Calculations on tetragonal ordered LiBa0.5Sr0.5Cl3 (P4/mmm) with PET-MAD-S 1.6 (machine-learned potential) yield a shear modulus (Hill average) of 22.35 GPa, a Young's modulus (Hill average) of 57.32 GPa, an elastic constant C11 of 74.97 GPa, an elastic constant C12 of 29.45 GPa, an elastic constant C13 of 27.58 GPa and an elastic constant C33 of 76.37 GPa.
With MACE-MPA-0 (machine-learned potential), we obtain for tetragonal K2TaSbO6 (P4/mmm) a shear modulus (Hill average) of 109.7 GPa, a Young's modulus (Hill average) of 266.9 GPa, an elastic constant C11 of 334.8 GPa, an elastic constant C12 of 62.04 GPa, an elastic constant C13 of 65.10 GPa and an elastic constant C33 of 356.6 GPa.
Calculations on zincblende Si0.5Ge0.5 with optB88-vdW yield a shear modulus (Hill average) of 55.84 GPa, a Young's modulus (Hill average) of 132.7 GPa and an energy relative to the P3m1 structure of 0.34 meV/atom.
Calculations on copper with GFN1-xTB (tight binding) yield a shear modulus (Hill average) of 17.60 GPa, a Young's modulus (Hill average) of 48.85 GPa, an elastic constant C11 of 86.32 GPa, an elastic constant C12 of 65.28 GPa, an elastic constant C44 of 24.85 GPa and a Poisson's ratio (Hill average) of 0.387. Measurements on it find a shear modulus of 46 GPa (99.90% pure), a Young's modulus of 117 GPa (bulk material), a C11 of 168 GPa (fcc, single crystal), a C12 of 123 GPa (fcc, single crystal, 298 K), a C44 of 75 GPa (cubic, single crystal, 298 K) and a Poisson's ratio of 0.33 (fcc, polycrystal).
With EAM (force field), we obtain for trigonal FePt2Ni (P3m1) a shear modulus (Hill average) of 53.79 GPa, a Young's modulus (Hill average) of 148.0 GPa, an elastic constant C11 of 282.7 GPa, an elastic constant C12 of 191.8 GPa, an elastic constant C13 of 141.8 GPa and an elastic constant C33 of 272.5 GPa.
With PET-OMAD-S (machine-learned potential), we obtain for β-silicon nitride a shear modulus (Hill average) of 107.5 GPa, a Young's modulus (Hill average) of 280.1 GPa, an elastic constant C11 of 395.0 GPa, an elastic constant C12 of 186.8 GPa, an elastic constant C13 of 116.7 GPa and an elastic constant C33 of 496.3 GPa. Experimentally, it has a shear modulus of 122 GPa (β), a Young's modulus of 300 GPa (β, ceramic), a C11 of 438 GPa (β, ceramic, single-crystal constants from X-ray elastic constants via Kröner model, gas-pressure sintered, X-ray diffraction sin²ψ), a C12 of 195 GPa (single crystal, Brillouin scattering), a C13 of 120 GPa (β, single crystal, single-crystal grains in sintered ceramic) and a C33 of 574 GPa (β, single crystal).
Calculations on rhombohedral AlBP2 (R3m) with DFT (PBEsol) yield a shear modulus (Hill average) of 71.70 GPa, a Young's modulus (Hill average) of 176.1 GPa, an elastic constant C11 of 197.1 GPa, an elastic constant C12 of 48.09 GPa and an elastic constant C13 of 52.98 GPa.
With DFT (r2SCAN), we obtain for Ge7C (Pmn21) a shear modulus (Hill average) of 58.40 GPa, a Young's modulus (Hill average) of 141.6 GPa, a Poisson's ratio (Hill average) of 0.212, a Vickers hardness (empirical estimate) of 8.818 GPa, a longitudinal speed of sound in a polycrystal of 5.421 km/s and a transverse speed of sound in a polycrystal of 3.277 km/s.
Calculations on cubic ordered Sn0.5Si0.5O2 (F-43m) with DFT (PBEsol) yield a shear modulus (Hill average) of 22.20 GPa, a Young's modulus (Hill average) of 62.39 GPa, an elastic constant C11 of 124.3 GPa, an elastic constant C12 of 101.9 GPa and an elastic constant C44 of 34.99 GPa.
With PET-MAD-S 1.6 (machine-learned potential), we obtain for monoclinic ordered In0.4Ga0.2Al0.4P (Cm) a shear modulus (Hill average) of 39.67 GPa, a Young's modulus (Hill average) of 100.7 GPa, a Poisson's ratio (Hill average) of 0.269, a Vickers hardness (empirical estimate) of 5.991 GPa, a longitudinal speed of sound in a polycrystal of 5.774 km/s and a transverse speed of sound in a polycrystal of 3.244 km/s.
Calculations on tetragonal CrTaC2 (P4/mmm) with MACE-MPA-0 (machine-learned potential) yield a shear modulus (Hill average) of 152.5 GPa, a Young's modulus (Hill average) of 389.2 GPa, an elastic constant C11 of 497.8 GPa, an elastic constant C12 of 227.2 GPa, an elastic constant C13 of 153.3 GPa and an elastic constant C33 of 549.3 GPa.
With PET-OMat-S (machine-learned potential), we obtain for hexagonal V2STe2 (P-6m2) a shear modulus (Hill average) of 24.71 GPa, a Young's modulus (Hill average) of 59.77 GPa, an elastic constant C11 of 55.62 GPa, an elastic constant C12 of 31.49 GPa, an elastic constant C13 of 0.08 GPa and an elastic constant C33 of 142.1 GPa.
With SevenNet-l3i5 (machine-learned potential), we obtain for Li3AuH4O4 (Cm) a shear modulus (Hill average) of 18.49 GPa, a Young's modulus (Hill average) of 48.34 GPa, a Poisson's ratio (Hill average) of 0.308, a longitudinal speed of sound in a polycrystal of 4.008 km/s, a transverse speed of sound in a polycrystal of 2.113 km/s and an elastic Debye temperature of 331.5 K.
With DFT (PBE), we obtain for rocksalt cadmium sulfide (Fm-3m) a shear modulus (Hill average) of 33.83 GPa, a Young's modulus (Hill average) of 87.83 GPa, an elastic constant C11 of 120.0 GPa, an elastic constant C12 of 48.82 GPa and an elastic constant C44 of 32.69 GPa. In experiments on CdS (P63mc), the Young's modulus is 45 GPa. In experiments on CdS (hexagonal, P63mc), the shear modulus is 15 GPa (293 K, polycrystal average from single-crystal data).
Calculations on rhombohedral In3GaAl3Sb7 (R3m) with MACE-MPA-0 (machine-learned potential) yield a shear modulus (Hill average) of 20.93 GPa, a Young's modulus (Hill average) of 54.39 GPa, an elastic constant C11 of 77.79 GPa, an elastic constant C12 of 30.01 GPa, an elastic constant C13 of 25.86 GPa and an elastic constant C33 of 87.53 GPa.
Calculations on rhombohedral cadmium iodide (R-3m) with DFT-LDA yield a shear modulus (Hill average) of 11.18 GPa, a Young's modulus (Hill average) of 28.65 GPa, an elastic constant C11 of 50.86 GPa, an elastic constant C12 of 18.00 GPa and an elastic constant C13 of 11.22 GPa. Measurements on CdI2 (CdI2 type, P-3m1) find a shear modulus of 8.51 GPa (298 K, Hill average of single-crystal elastic constants, Brillouin scattering).
Calculations on MnRu4 (R-3m) with MACE-MPA-0 (machine-learned potential) yield a shear modulus (Hill average) of 154.3 GPa, a Young's modulus (Hill average) of 380.6 GPa, an elastic constant C11 of 471.5 GPa, an elastic constant C12 of 123.3 GPa, an elastic constant C13 of 115.6 GPa and an elastic constant C33 of 489.2 GPa.
Calculations on Al4As3P (P-43m) with PET-OMat-S+D3(BJ) (machine-learned potential) yield a shear modulus (Hill average) of 40.93 GPa, a Young's modulus (Hill average) of 104.1 GPa, an elastic constant C11 of 112.4 GPa, an elastic constant C12 of 57.87 GPa, an elastic constant C44 of 53.75 GPa and a Poisson's ratio (Hill average) of 0.272.
With PET-MAD-S 1.6 (machine-learned potential), we obtain for hcp aluminum (P6_3/mmc) a shear modulus (Hill average) of 30.14 GPa, a Young's modulus (Hill average) of 80.96 GPa, an elastic constant C11 of 148.2 GPa, an elastic constant C12 of 75.07 GPa, an elastic constant C13 of 43.35 GPa and an elastic constant C33 of 155.7 GPa. Experimentally, Al (A1 (fcc), Fm-3m) has a shear modulus of 27.2 GPa (polycrystal). Experimentally, Al (Fm-3m) has a Young's modulus of 70 GPa (thin rod).
With DFT (PBEsol), we obtain for rhombohedral PbSnSe2 (R-3m) a shear modulus (Hill average) of 31.58 GPa, a Young's modulus (Hill average) of 79.45 GPa, an elastic constant C11 of 94.74 GPa, an elastic constant C12 of 26.45 GPa, an elastic constant C13 of 42.59 GPa and an elastic constant C33 of 79.71 GPa.
Calculations on tetragonal ordered Sn0.25Si0.75 (P-4m2) with SevenNet-l3i5 (machine-learned potential) yield a shear modulus (Hill average) of 33.19 GPa, a Young's modulus (Hill average) of 84.43 GPa, an elastic constant C11 of 113.0 GPa, an elastic constant C12 of 34.58 GPa, an elastic constant C13 of 42.59 GPa and an elastic constant C33 of 90.80 GPa.
With PET-OMat-S (machine-learned potential), we obtain for tetragonal PbMgSSe (P4/mmm) a shear modulus (Hill average) of 31.26 GPa, a Young's modulus (Hill average) of 78.55 GPa, an elastic constant C11 of 88.52 GPa, an elastic constant C12 of 49.79 GPa, an elastic constant C13 of 18.55 GPa and an elastic constant C33 of 133.7 GPa.
With PET-OMat-S (machine-learned potential), we obtain for orthorhombic TaPt2Si3 (Pmc2_1) a shear modulus (Hill average) of 79.14 GPa, a Young's modulus (Hill average) of 205.8 GPa, a Poisson's ratio (Hill average) of 0.300, a longitudinal speed of sound in a polycrystal of 4.874 km/s, a transverse speed of sound in a polycrystal of 2.604 km/s and an elastic Debye temperature of 347.0 K.
With PET-OMat-S (machine-learned potential), we obtain for TaAs (P63/mmc) a shear modulus (Hill average) of 100.5 GPa, a Young's modulus (Hill average) of 250.9 GPa, an energy relative to the I41md structure of 111.4 meV/atom, a Poisson's ratio (Hill average) of 0.248, a longitudinal speed of sound in a polycrystal of 4.977 km/s and a transverse speed of sound in a polycrystal of 2.880 km/s.
Calculations on orthorhombic Fe2CoCu (Cmmm) with EAM (force field) yield a shear modulus (Hill average) of 41.38 GPa, a Young's modulus (Hill average) of 112.3 GPa, a Poisson's ratio (Hill average) of 0.357, a longitudinal speed of sound in a polycrystal of 4.733 km/s, a transverse speed of sound in a polycrystal of 2.231 km/s and an elastic Debye temperature of 329.3 K.
With MACE-MPA-0 (machine-learned potential), we obtain for L12-ordered CoPd3 a shear modulus (Hill average) of 69.85 GPa, a Young's modulus (Hill average) of 182.6 GPa, an elastic constant C11 of 211.1 GPa, an elastic constant C12 of 131.1 GPa, an elastic constant C44 of 101.5 GPa and a Poisson's ratio (Hill average) of 0.307.
Calculations on fcc titanium with EAM (force field) yield a shear modulus (Hill average) of 34.02 GPa, a Young's modulus (Hill average) of 91.52 GPa, an elastic constant C11 of 119.9 GPa, an elastic constant C12 of 87.81 GPa, an elastic constant C44 of 55.98 GPa and a Poisson's ratio (Hill average) of 0.345. Experiment gives Ti (P63/mmc) a Poisson's ratio of 0.31 (polycrystal, 298 K, typical value, isotropic). Experiment gives Ti (hcp, P63/mmc) a Young's modulus of 110 GPa. Experiment gives Ti (α hcp, P63/mmc) a shear modulus of 43 GPa.
With PET-MAD-S 1.6 (machine-learned potential), we obtain for B8N7P (Cm) a shear modulus (Hill average) of 318.0 GPa, a Young's modulus (Hill average) of 720.7 GPa, a Poisson's ratio (Hill average) of 0.133, a Vickers hardness (empirical estimate) of 48.02 GPa, a longitudinal speed of sound in a polycrystal of 14.80 km/s and a transverse speed of sound in a polycrystal of 9.631 km/s.
Calculations on rhombohedral AlBi2FeO6 (R3) with PET-OMat-S (machine-learned potential) yield a shear modulus (Hill average) of 55.04 GPa, a Young's modulus (Hill average) of 142.5 GPa, an elastic constant C11 of 243.3 GPa, an elastic constant C12 of 115.8 GPa, an elastic constant C13 of 46.70 GPa and an elastic constant C33 of 171.8 GPa.
With optB88-vdW, we obtain for cubic potassium hexachloroniobate(V) (F-43m) a shear modulus (Hill average) of 6.15 GPa, a Young's modulus (Hill average) of 16.27 GPa, an energy relative to the P21 structure of 6.77 meV/atom, a Poisson's ratio (Hill average) of 0.323, a longitudinal speed of sound in a polycrystal of 3.092 km/s and a transverse speed of sound in a polycrystal of 1.581 km/s.
With PET-OMat-S (machine-learned potential), we obtain for rhombohedral TiCoNiSi3 (R3m) a shear modulus (Hill average) of 60.08 GPa, a Young's modulus (Hill average) of 159.2 GPa, an elastic constant C11 of 230.4 GPa, an elastic constant C12 of 124.5 GPa, an elastic constant C13 of 101.8 GPa and an elastic constant C33 of 245.9 GPa.
Calculations on rocksalt cupric oxide with PET-OMat-S (machine-learned potential) yield a shear modulus (Hill average) of 10.09 GPa, a Young's modulus (Hill average) of 29.69 GPa, an elastic constant C11 of 174.4 GPa, an elastic constant C12 of 166.1 GPa, an elastic constant C44 of 17.96 GPa and a Poisson's ratio (Hill average) of 0.471. In the lab, CuO (C2/c) shows a shear modulus of 47 GPa (polycrystal, measured elastic data extrapolated to full density), a Young's modulus of 125 GPa (polycrystal, measured elastic data extrapolated to full density) and a Poisson's ratio of 0.31 (polycrystal, measured elastic data extrapolated to full density).